According to DFT-PBEsol, a N-for-O substitution (N_O) in CaCl2-type germanium dioxide (-1% biaxial strain in the (100) plane, 1/16 doping) has a lattice constant a of 4.386 Å, a lattice constant b of 4.527 Å, a lattice constant c of 2.857 Å, a mean distance from the doped site to its 3 nearest neighbours of 1.913 Å and a change in volume per atom of 0.586 %. At the SevenNet-0 (machine-learned potential) level, ordered Hf0.4Zr0.6N [C2/m] shows a shear modulus (Hill average) of 97.57 GPa, a Young's modulus (Hill average) of 261.0 GPa and a Poisson's ratio (Hill average) of 0.338. At the AM05 level, MgCdZn6O8 [Pm] shows a hole mass (harmonic mean over directions) of 0.638 m_e and an energy of mixing from MgZn3O4 and CdZn3O4 in the Pm structure of 3.571 meV/atom. At the DFT-PBE level, a Pd-for-Au substitution (Pd_Au) (next to 2 Ag and 10 Au) in AgAu7 [Fm-3m] (1-in-28 replacement) shows a substitution energy of -0.3 eV. According to DFT-PBEsol, a freestanding sheet of ordered Hf0.5Zr0.5Se2 [C2/m] (thickness of 2 layers) has a hole mass (harmonic mean over directions) of 0.171 m_e. According to DFT-PBE, Nb4C3N [Pm-3m] (remark: doubtful: the cell and its end members may not have kept one structure) has an energy of mixing from NbC and NbN in the Fm-3m structure of -16.70 meV/atom. According to DFT (LDA), the 3C-aluminum nitride (110) surface (6.2-Å-thick slab) has an ionization energy of 6.0 eV. As measured, AlN (P63mc) has an ionisation energy of 9.5 eV (air-exposed epitaxial film, unchanged after sputter and anneal, synchrotron ARUPS). At the DFT (r2SCAN) level, a B-for-C substitution (B_C) in Si3C [C2/m] (with 12.5% boron) shows a density of states within about 0.4 eV of the Fermi level of 0.075 states/eV per atom. At the r2SCAN+rVV10 level, a freestanding sheet of ordered NiCl1.5Br0.5 [C2/m] (thickness 1 layer) shows an ionization energy of 6.9 eV. According to DFT-PBEsol, the L10 NiFe (101) surface [P4/mmm] (16.5-Å-thick slab) has a work function of 4.8 eV. According to DFT-PBEsol, a (311) surface slab of Rh (rhodium) (thickness ~11 Å, Ru replacing the outermost Rh atoms) has a mean distance to the nearest neighbour of 2.588 Å, a height between the outermost atoms of 9.884 Å and a distance from a replaced site to the nearest atom of the rest of the film of 2.542 Å. At the HSE03 level, a neutral Ga-on-As antisite (site 1 of 6) in GaAl5As6 [P3m1] (48-atom cell) shows a calculated widest gap near the Fermi level of 0.471 eV and a calculated gap between filled and empty levels of 0.000 eV. According to MACE-MPA-0 (machine-learned potential), Sn2CSi9 [P3] has a formation energy of 0.2 eV/atom. At the DFT-PBEsol level, the (110) surface of zinc-blende GaN [F-43m] (8.0 Å film) shows a calculated smallest direct gap of 1.664 eV. Measurements on bulk GaN (F-43m) find a band gap of 3.28 eV. At the HSE06@PBE level, a (110) surface slab of LiCl (lithium chloride) (thickness ~7 Å, Ag replacing the outermost Li atoms) shows an electron affinity of 3.6 eV. According to DFT (r2SCAN), ZrNbCN [R3m] has a lattice constant a of 3.208 Å and a lattice constant c of 15.81 Å.